Computed values

We ran DFT (r2SCAN) on B2 Ir3 Lu1 (space group P6/mmm) and found that its V/N is 13 Å3/atom.

We ran r2SCAN+rVV10 on Ge1 I2 (space group R-3m) and found that its V/N is 36 Å3/atom. Measurements on Ge1 I2 (P-6m2) find a volume of 32.94 Å³/atom (diffraction).

When Ag1 Cd2 F14 Ti2 (space group P2$_1$) is calculated with r2SCAN+U, the V/N is 14 Å3/atom.

When LuHBr2 (space group P21/m) is calculated with r2SCAN+rVV10, the V/N is 22 Å3/atom.

When Be2 Gd1 Ge1 Si1 (space group I4mm) is calculated with DFT (r2SCAN), the V/N is 15 Å3/atom.

When Ba1 C2 O6 Pb1 (space group R3m) is calculated with r2SCAN+rVV10, the V/N is 14 Å3/atom.

When K2 S5 Sn2 (space group C2/c) is calculated with r2SCAN+rVV10, the V/N is 26 Å3/atom.

We ran DFT (r2SCAN) on K1 Sc1 Se4 Sr2 (space group Cmmm) and found that its V/N is 29 Å3/atom.

When CrTi2O5 (space group C2/c) is calculated with DFT (r2SCAN), the V/N is 10 Å3/atom. Experimentally, CrTi2O5 (C2/c) has a volume of 10.37 Å³/atom (diffraction).

We ran DFT (r2SCAN) on B1 O3 Sc1 (space group P6$_3$22) and found that its V/N is 10 Å3/atom. In experiments on B1 O3 Sc1 (R-3c), the volume is 9.93 Å³/atom (diffraction).

We ran r2SCAN+rVV10 on Ag1 Bi2 Cs4 Fr1 (space group R-3m) and found that its V/N is 47 Å3/atom.

We ran r2SCAN+rVV10 on ordered Ba$_{0.5}$Sr$_{0.5}$I$_2$ (space group Pmc2$_1$) and found that its V/N is 40 Å3/atom.

We ran optB86b-vdW on Br1 Cl1 Pd1 (space group P-1) and found that its V/N is 25 Å3/atom.

We ran r2SCAN+rVV10 on Rb2AgFeCl6 (space group I4/m) and found that its V/N is 25 Å3/atom.

We ran DFT (r2SCAN) on Al1 B1 O3 (space group C2/c) and found that its V/N is 8 Å3/atom. Measurements on Al1 B1 O3 (R-3c) find a volume of 7.91 Å³/atom (diffraction).

We ran DFT-PBEsol on O4 Tl3 V1 (space group Imm2) and found that its V/N is 19 Å3/atom.